compound  space group  case  functional  remark  result  experiment
HfGeO4  Cmmm  (100) surface, 6.5 Å film  DFT-PBEsol  -  VBM depth below vacuum 8.02 eV  -
Al3 Ga1 In2 S2 Se4  -  2D sheet  PBE+D3(BJ)  doubtful  VBM depth below vacuum 5.82 eV  -
(11-20) Mo1 N2 Nb1 surface  P6<sub>3</sub>/mmc  7.2 Å thick layer  DFT-PBE  -  WF 3.90 eV  -
ordered ScAl<sub>2.5</sub>In<sub>0.5</sub>O<sub>6</sub>  R3  -  DFT-PBE  doubtful: it includes the strain energy of another functional's geometry  enthalpy of mixing ΔH<sub>mix</sub> from the R3 end members ScIn<sub>3</sub>O<sub>6</sub> and ScAl<sub>3</sub>O<sub>6</sub> 24.31 meV/atom  -
(010) MnP-type palladium monogermanide surface  -  3.6 Å thick layer  DFT-PBE  -  DOS near E<sub>F</sub> (about ±0.4 eV) 0.546 states/eV per atom  -
ordered SbTe<sub>0.5</sub>Se<sub>0.5</sub>  P3m1  v<sub>Se</sub><sup>×</sup> defect (site 3 of 3), pure-element reservoirs, 36-atom supercell  MACE-MPA-0+D3(BJ) (machine-learned potential)  -  E<sub>f</sub> 1.81 eV  -
rutile manganous fluoride  -  v<sub>Mn</sub><sup>×</sup> defect, 24-atom supercell  DFT (r2SCAN)  -  average nearest-neighbor outward relaxation at the defect site 0.241 Å; maximum change in position of a host atom 0.314 Å  -
Ag2Al3  C2/m  (001) surface, 5.0 Å film  DFT-PBE  -  calculated bandgap 0.00 eV  -
Cr1 Mo1 Si2  P2<sub>1</sub>  -  DFT-PBEsol  doubtful  DOS near E<sub>F</sub> (about ±0.2 eV) 0.750 states/eV per atom  -
wolfram  -  -  DFT-PBEsol  -  average volume per atom 15.7 A^3/atom  volume 15.85 Å³/atom (diffraction)
(100) Mo2 Ta1 surface  Fmmm  6.3 Å thick layer  DFT (r2SCAN)  -  average distance from each atom to its closest neighbor 2.589 Å; film thickness t from the outermost nuclear positions 4.766 Å; smallest interatomic separation 2.550 Å  -
(111) elemental silicon surface  -  H-terminated 15.7 Å slab  hybrid DFT (HSE06)  -  calculated bandgap 1.53 eV  bulk Si (cubic, Fd-3m): band gap 1.11 eV
(100) Al1 Br1 N2 Sn1 surface  I-4m2  5.5 Å thick layer  DFT-PBEsol  -  average distance from each atom to its closest neighbor 2.037 Å; film thickness t from the outermost nuclear positions 4.599 Å; smallest interatomic separation 1.742 Å  -
(11-20) manganese monotelluride surface  P6<sub>3</sub>/mmc  4.2 Å thick layer  PET-OMat-S (machine-learned potential)  not the ground state  E<sub>surf</sub> 0.20 J/m^2  -
(11-20) ordered Hg<sub>0.8</sub>Zn<sub>0.2</sub>S surface  R3m  6.2 Å thick layer  DFT (LDA)  doubtful: it includes the strain energy of another functional's geometry  E<sub>surf</sub> 0.39 J/m^2  -
(110) CsCl-type nickel monoaluminide surface  -  6.1 Å thick layer  DFT-PBEsol  -  DOS near E<sub>F</sub> (about ±0.2 eV) 0.480 states/eV per atom  -